First-principles data

formula	symmetry	theory	compression modulus [GPa]	experiment
LaRu4Sb12	Im-3	BLYP	76	bulk modulus = 98 GPa (filled skutterudite)
scheelite LuLF	-	r²SCAN	93	bulk modulus = 85 GPa (tetragonal I4_1/a, Birch-Murnaghan fit to experimental P-V data)
ruthenium metal	-	HSE06+D3	398	bulk modulus = 320.8 GPa (300 K)
NaCl-type yttrium monosulfide	-	vdW-DF3-opt2	103	bulk modulus = 93 GPa (powder, high-pressure energy-dispersive XRD)